First-principles data

crystal, symmetry, system, measured, method, remark, volume per atom [Å3/atom]
FeLi2Te2, P-4m2, "biaxial ε∥ = -0.5%, (001) plane", -, SevenNet-l3i5 (machine-learned potential), not the ground state, 25.6
SiO2, Pna21, -, SiO2 (P3121): volume = 12.58 Å³/atom (diffraction), optB88-vdW, -, 13.1
titanite (calcium titanosilicate), C2/c, "biaxial ε∥ = +4.5%, (100) plane", unstrained CaTiSiO5 (C2/c): volume = 11.49 Å³/atom (diffraction), GGA-PBEsol, -, 12.4
HfO3Se5Ta3, Pmm2, -, -, GGA-PBEsol, -, 19.3
NbCrCN, P3m1, -, -, MACE-MPA-0 (machine-learned potential), -, 9.8
SnPbSeTe, R3m, -3.6% uniaxial strain along [0001], -, LDA, -, 28.4
ZrTa2, I4/mmm, +1.5% uniaxial strain along [001], -, EAM (force field), -, 19.5
N7Sc6Y, C2/m, -, -, TPSS, -, 11.9